Computed values

HfN2Zr in R-3m, No. 166, -0.75% (0001) biaxial strain; DFT-PBEsol; mean atomic volume: 11.5 Å³ per atom
NaO2V in C2/m, No. 12, +1.6% (100) biaxial strain; DFT-PBEsol; mean atomic volume: 10.2 Å³ per atom
Ag3Cu3Sn2 in Pmm2, No. 25; PET-OMAD-S (machine-learned potential); mean atomic volume: 16.1 Å³ per atom
BaClNNa2 in P4/mmm, No. 123; DFT-r2SCAN; mean atomic volume: 24.5 Å³ per atom
Co2LiNaO4 in C2/m, No. 12; DFT-PBEsol; mean atomic volume: 8.6 Å³ per atom
GeHfTe4 in Cmc21, No. 36; DFT-PBE; mean atomic volume: 31.9 Å³ per atom; vs measured: volume 29.03 Å³/atom (290 K, diffraction)
Ba3O9SnZr2 in P4/mmm, No. 123, 4 GPa; rigid-ion Morse (force field); mean atomic volume: 14.2 Å³ per atom
B3 zinc monoxide; revPBE+D3(BJ); mean atomic volume: 12.1 Å³ per atom; vs measured: ZnO (P63mc): volume 11.90 Å³/atom (293 K, diffraction)
MgCu2 in I4/mmm; WC; mean atomic volume: 13.7 Å³ per atom; vs measured: MgCu2 (Fd-3m): volume 14.42 Å³/atom (diffraction)
AlGaSe3 in C2/m, No. 12; PET-OMat-S (machine-learned potential); mean atomic volume: 23.1 Å³ per atom
Bi4AsO4Br in C2/m; DFT-PBE; mean atomic volume: 20.1 Å³ per atom
Ni2Zn3Si in Fd-3m, at 9 GPa; DFT-PBE; mean atomic volume: 12.1 Å³ per atom